First-principles data

r²SCAN gives ScRbOF₂ (P4/mmm, tetragonal) (remark: without LO-TO splitting) a highest phonon wavenumber at q = 0 (without LO–TO splitting) of 411 cm^-1.
r²SCAN+rVV10 predicts that CuNaCO₃ (Ibca, orthorhombic) has a mass density of 3.68 g cm⁻³, a formation energy with respect to competing phases of 25 meV atom⁻¹ and an atomisation energy per atom of 5.04 eV atom⁻¹.
HSE06 gives wolframite-type MoMgO₄ a calculated bandgap of 4.09 eV. Measurements on MoMgO4 (C2/m) find a band gap of 4.97 eV (single crystal, optical absorption edge).
r²SCAN gives Zr2Ni3Pt3 (P-6m2) a phonon-limited resistivity at 300 K along the most conductive direction (r2SCAN) of 13.61 μΩ cm, a r2SCAN electrical resistivity anisotropy ratio (max/min) of 1.32, a r2SCAN electron-phonon resistivity at 77 K in the Ziman approximation of 2.45 μΩ cm, a temperature coefficient of the phonon-limited resistivity at 300 K in r2SCAN of 0.363 % per K, a r2SCAN Drude scattering time τ at 300 K of 56.3 fs and a r2SCAN plasma frequency of 2.32 eV.
r²SCAN+rVV10 predicts that CsNa2Au3Bi2 (R-3m) has a magnetic moment of 0.00 μB per atom.
r²SCAN predicts that KH₂F₃ (Immm, orthorhombic) has a formation energy per atom of -2.17 eV atom⁻¹. Experimentally, KH2F3 (phase not stated) has a formation enthalpy of -296.7 kcal/mol (298 K).
HSE06, of the electrons alone, at long wavelengths gives Na2TiWO6 (P31c) a n_max − n_min of 0.375 and a refr. index of 1.911.
r²SCAN+U predicts that Mn₅Tl₃O₁₄ (R3̄m, rhombohedral) has a magnetic moment of 0.73 μB per atom.